AlBiK2Te4 (space group I-42m, tetragonal) by r²SCAN+rVV10 → conduction-band effective mass 0.44 m0
CaCsCuH4 (space group P2_1/m, monoclinic) by DFT (r2SCAN) → conduction-band effective mass 0.91 m0
C9H7BrN2O4 (space group P2_1, monoclinic) by r²SCAN+rVV10 → conduction-band effective mass 26.00 m0
AsF10HPb2 (space group P-1, triclinic) by r²SCAN+rVV10 → conduction-band effective mass 2.60 m0
Ag2Mo2O5(SeO3)2 (space group C2/c) by DFT (r2SCAN) → conduction-band effective mass 9.10 m0
PrTe2Tl (space group R-3m, rhombohedral) by r²SCAN+rVV10 → conduction-band effective mass 0.57 m0
Cl6CuNiRb2 (space group I4/mmm, tetragonal) by r²SCAN+U → conduction-band effective mass 3.40 m0
C6H6NO5P (space group Fdd2, orthorhombic) by r²SCAN+rVV10 → conduction-band effective mass 6.70 m0
EuAl3(BO3)4 (space group C2) by DFT (r2SCAN) → conduction-band effective mass 30.00 m0
La2CrTaN5 (space group P21) by DFT (r2SCAN) → conduction-band effective mass 0.85 m0
YFe2Br8 (space group Cm) by r²SCAN+U+rVV10 → conduction-band effective mass 22.00 m0
As4BrO6Tl (space group P6/mmm, hexagonal) by r²SCAN+rVV10 → conduction-band effective mass 0.96 m0
H6O6Sr2Zn (space group P2_1/c, monoclinic) by DFT (r2SCAN) → conduction-band effective mass 0.42 m0
Hg2Zn2O2(SO4)2·H2O (space group Pbcm, orthorhombic) by DFT (r2SCAN) → conduction-band effective mass 0.52 m0
BiInSnBr6 (space group P-31c) by r²SCAN+rVV10 → conduction-band effective mass 0.56 m0
Bi2NaO6Sc (space group R3, rhombohedral) by DFT (r2SCAN) → conduction-band effective mass 0.54 m0
Cu2PtCl6 (space group R-3) by r²SCAN+rVV10 → conduction-band effective mass 2.10 m0
CrLi4NbO12Te2 (space group P1, triclinic) by DFT (r2SCAN) → conduction-band effective mass 0.96 m0
CsCuF6Tl (space group Imma, orthorhombic) by DFT (r2SCAN) → conduction-band effective mass 1.70 m0
Cu2LiPSe4 (space group I-42m, tetragonal) by DFT (r2SCAN) → conduction-band effective mass 1.20 m0
NaCaTaO4 (space group Cmcm) by DFT (r2SCAN) → conduction-band effective mass 0.55 m0
Ba2Nb6O21Te2 (space group C2/m, monoclinic) by DFT (r2SCAN) → conduction-band effective mass 1.20 m0
K2AuBr7 (space group I4/mmm) by r²SCAN+rVV10 → conduction-band effective mass 0.32 m0
MnCrWO6 (space group P-1) by r²SCAN+U → conduction-band effective mass 4.10 m0
C14H10Cl2N2 (space group P2_1/c, monoclinic) by r²SCAN+rVV10 → conduction-band effective mass 6.70 m0
luzonite-type As4GaIn3 (space group P-43m, cubic) by r²SCAN+rVV10 → conduction-band effective mass 0.03 m0; vs experimental value: As4GaIn3 (alloy, F-43m): electron mass 0.039 m_e (30 nm, 4.2 K, far-infrared cyclotron resonance)
C10H15N5O2 (space group P-1) by r²SCAN+rVV10 → conduction-band effective mass 16.00 m0
C12H8CoN4O2 (space group P2_1/c, monoclinic) by r²SCAN+rVV10 → conduction-band effective mass 3.80 m0
LiNaSbTl (space group F-43m, cubic) by DFT (r2SCAN) → conduction-band effective mass 0.19 m0
CrF5Mg (space group C2/c, monoclinic) by r²SCAN+U → conduction-band effective mass 2.70 m0
Tl2YUSe4 (space group P2/m) by r²SCAN+rVV10 → conduction-band effective mass 0.65 m0
CuFeLaMgO6 (space group Pc, monoclinic) by r²SCAN+U → conduction-band effective mass 1.20 m0